{"compound": "SrNbO3", "space_group": "Imma, #74", "method": "MACE-MPA-0 (machine-learned potential)", "atomic volume [Å^3/atom]": 13.4, "experiment": "SrNbO3 (Pnma): volume = 13.07 Å³/atom (diffraction)"}
{"compound": "ZnTe", "space_group": "P6422", "system": "+1.5% uniaxial strain along [0001]", "method": "WC", "atomic volume [Å^3/atom]": 25.2, "experiment": "unstrained ZnTe (F-43m): volume = 28.22 Å³/atom (diffraction)"}
{"compound": "Cr6ZnSi", "space_group": "P4/mmm", "method": "rMS-RPBEl", "remark": "doubtful", "atomic volume [Å^3/atom]": 12.6}
{"compound": "Sr4RuN4", "space_group": "C2/c", "method": "HSE06", "atomic volume [Å^3/atom]": 18.3}
{"compound": "Ga2S2Te", "space_group": "I41md, #109", "method": "optPBE-vdW", "atomic volume [Å^3/atom]": 26.7}
{"compound": "HfRhPtGa", "space_group": "I-4m2", "method": "PBEsol", "atomic volume [Å^3/atom]": 15.5}
{"compound": "SrLaPd2", "space_group": "P4/mmm, #123", "method": "r2SCAN", "atomic volume [Å^3/atom]": 25.4}
{"compound": "PtCoNi2Si2", "space_group": "P4mm", "method": "r2SCAN", "remark": "doubtful: a missing or small moment may come from starting with too little spin, or none", "atomic volume [Å^3/atom]": 11.9}
{"compound": "La5YAu4Ga2", "space_group": "I4mm", "method": "r2SCAN", "atomic volume [Å^3/atom]": 26.2}
{"compound": "Zr2TiPdSi4", "space_group": "Pm", "method": "PBEsol", "atomic volume [Å^3/atom]": 15.8}
{"compound": "TaZr2Ge6", "space_group": "C222, #21", "method": "r2SCAN", "atomic volume [Å^3/atom]": 17.3}
{"compound": "rhombohedral nickel carbide", "system": "uniaxially strained by -1% along [11-20]", "method": "r2SCAN", "atomic volume [Å^3/atom]": 9.6}
{"compound": "MgCd2HgSe4", "space_group": "P3m1", "method": "PET-MAD-S 1.6+D3(BJ) (machine-learned potential)", "atomic volume [Å^3/atom]": 28.0}
{"compound": "LiSrIrH6", "space_group": "F-43m, #216", "method": "r2SCAN", "atomic volume [Å^3/atom]": 10.9}
{"compound": "Ba3SrGa4Si4", "space_group": "P-6m2, #187", "method": "r2SCAN", "atomic volume [Å^3/atom]": 26.1}
{"compound": "VPd2Au", "space_group": "P4/mmm, #123", "method": "PBEsol", "atomic volume [Å^3/atom]": 14.7}